formula & space group & system & expt. & method & remark & volume per atom [Å³ per atom] \\
\hline
Li4CrFe3O8 & P2/m & -2.4% biaxial strain in the (001) plane & - & DFT (r2SCAN) & - & 9 \\
Na2UO4 & I4/mmm & - & Na2UO4 (Pccn): volume = 14.49 Å³/atom (diffraction) & DFT-PBEsol & - & 16 \\
Li2CaAg2P2 & R-3m & -1.6% biaxial strain in the (10-10) plane & - & DFT (r2SCAN) & - & 17 \\
In2CoNiSb2 & R3m & - & - & BEEF-vdW & - & 21 \\
Sn2PtS4Se2 & C2/m & - & - & r²SCAN+D3(BJ) & - & 23 \\
Al2TeSe4 & #12 & - & - & r²SCAN+D3(BJ) & - & 26 \\
Sr8AgN4 & R-3m & - & - & DFT (r2SCAN) & - & 29 \\
Ti5Mg3 intermetallic & #65 & - & - & DFT-PBEsol & - & 18 \\
tungsten & #223 & uniaxially strained by +2% along [111] & unstrained W (Pm-3n): volume = 16.42 Å³/atom (diffraction) & EAM (force field) & - & 15 \\
Ca4Ni4Al intermetallic & #12 & - & - & r²SCAN+rVV10 & - & 20 \\
Ni5Al3 intermetallic & #156 & treated as non-magnetic & - & DFT-PBEsol & - & 12 \\
Sc2CrMnCSi2 & #8 & Cm ordering, 33% unlike pairs & - & DFT (r2SCAN) & doubtful & 14 \\
lanthanum yttrium lutetium oxide La3YLu2O9 & #156 & - & - & hybrid DFT (HSE06) & - & 15 \\
C3H20N4Te10 & #42 & - & - & rVV10 & - & 19 \\
titanium tin platinum phosphide TiSnPt10P2 & #139 & - & - & DFT (r2SCAN) & - & 16 \\
In4PAs2Sb & #115 & - & - & DFT-PBEsol & - & 29 \\
Y2Co2CIn2 & #12 & - & - & DFT (r2SCAN) & - & 19 \\
VPt2Al4 intermetallic & #166 & uniaxially strained by +1% along [1-100] & - & DFT-PBEsol & not the ground state & 15 \\
4H-SiC & P63mc & - & SiC (R3m): volume = 10.35 Å³/atom (diffraction) & hybrid DFT (HSE06) & - & 10 \\
La4Cu4As3P & Imm2 & - & - & PET-OMat-S (machine-learned potential) & - & 21 \\
H8TiN2F6 & P-3m1 & at 1 GPa & H8TiN2F6 (P-3m1) at ambient pressure: volume = 8.39 Å³/atom (diffraction) & DFT (LDA) & - & 7 \\
Ru3PtAl4 intermetallic & #166 & (0001) plane strained biaxially by +1.5% & - & DFT-PBEsol & - & 14 \\
manganese titanium vanadium telluride MnTiVTe4 & #8 & - & - & PET-OMat-S (machine-learned potential) & not the ground state & 25 \\
cesium potassium uranium bromide CsKUBr6 & #216 & (111) plane strained biaxially by +0.5% & - & SevenNet-l3i5 (machine-learned potential) & - & 41 \\
PbSn4Te5 & R-3m & - & - & TM & - & 32 \\
HP-clinoenstatite magnesium metasilicate & - & - & MgSiO3 (Pbca): volume = 10.42 Å³/atom (diffraction) & SevenNet-l3i5 (machine-learned potential) & - & 10 \\
Ga7P2Bi2Sb3 & R3m & at 4 GPa & - & PET-MAD-S 1.6 (machine-learned potential) & - & 25 \\
cadmium lead selenide CdPb4Se5 & #139 & - & - & DFT (r2SCAN) & - & 28 \\
cubic nickel diphosphide & #205 & - & NiP2 (C2/c): volume = 14.59 Å³/atom (diffraction) & DFT (r2SCAN) & - & 13 \\
cobalt nickel silicide CoNi2Si4 & #166 & - & - & SCAN+rVV10 & - & 12 \\
PtCu3 intermetallic & #221 & uniaxially strained by -3% along [110] & - & DFT-PBEsol & - & 12 \\
hafnium magnesium titanium phosphide HfMgTi2P2 & #107 & - & - & vdW-DF-C09 & - & 16 \\